| Formula | Space group | Case | Functional | Remark | Result | lab value |
|---|---|---|---|---|---|---|
| MoVTe₄ | No. 187 | uniaxial strain ∥ [11̄00]: -4.5%, transverse dimensions constant | r2SCAN | - | maximum local spin moment 1.164 Bohr magnetons | - |
| Ba₂CrSbO₆ | No. 225 | +0.75% isotropic strain within the (111) plane | r2SCAN | - | maximum local spin moment 2.589 Bohr magnetons; energy relative to the unstrained structure 1.632 meV/atom; average in-plane normal stress (+ tensile, − compressive) 2.620 GPa | - |
| Fe₂Zn₂OSe₃ | No. 21 | lattice fixed to that of Fe₂Zn₂OTe₃ | HSE06 | doubtful: it relaxed to a cell whose proportions differ from the given one's by over 8% | maximum local spin moment 3.666 Bohr magnetons | - |
| CsAuMnTe2 | Cmme | - | r2SCANh | not the ground state | maximum local spin moment 4.483 Bohr magnetons | - |
| FrRuCl₆ | No. 148 | - | LDA | not the ground state | maximum local spin moment 1.733 Bohr magnetons | - |
| Fr2MoOI5 | I4mm | -3% uniaxial strain along [110] | LAK | not the ground state | maximum local spin moment 0.899 Bohr magnetons | - |
| BaCuF₄ | No. 127 | - | WC | - | maximum local spin moment 0.699 Bohr magnetons | - |
| CoC2N2S2 | C2/m | at 1.5 GPa | r2SCAN+rVV10 | - | maximum local spin moment 2.462 Bohr magnetons | CoC2N2S2 (C2/m) at ambient pressure: ordered moment = 3.018 μB (for Co, 1.5 K, powder neutron diffraction) |
| NaCoF6 | R-3 | - | LDA+U | - | maximum local spin moment 1.396 Bohr magnetons | - |
| Mg₂V₂IBr₇ | No. 8 | - | HSE06+D3(BJ) | not the ground state | maximum local spin moment 2.707 Bohr magnetons | - |
| PrSeF | P4/nmm | on the lattice of PrSF | PBEsol | - | maximum local spin moment 1.911 Bohr magnetons | - |
| CaCoOS | No. 36 | - | PBEsol+U | - | maximum local spin moment 2.454 Bohr magnetons | CaCoOS (P63mc): ordered moment = 2.72 μB (for Co, 8 K, neutron powder diffraction) |
| NaMoTl₂F₆ | No. 225 | - | r2SCAN+rVV10 | - | maximum local spin moment 1.954 Bohr magnetons | - |
| VFeF6 | R-3 | +2% biaxial strain in the (0001) plane | HSE06 | - | maximum local spin moment 4.277 Bohr magnetons | - |
| VPb₂I₆ | No. 12 | - | LDA | - | maximum local spin moment 2.508 Bohr magnetons; harmonic average of the effective mass of holes over crystal directions 1.144 m_e | - |
| CuCrO2 | Cmcm | at 1.5 GPa | TASK | - | maximum local spin moment 2.999 Bohr magnetons | CuCrO2 (R-3m): ordered moment = 2.8 μB (for Cr, give or take 0.2, the largest moment of an elliptical helix, at 5 K, by neutron diffraction, on a single crystal) |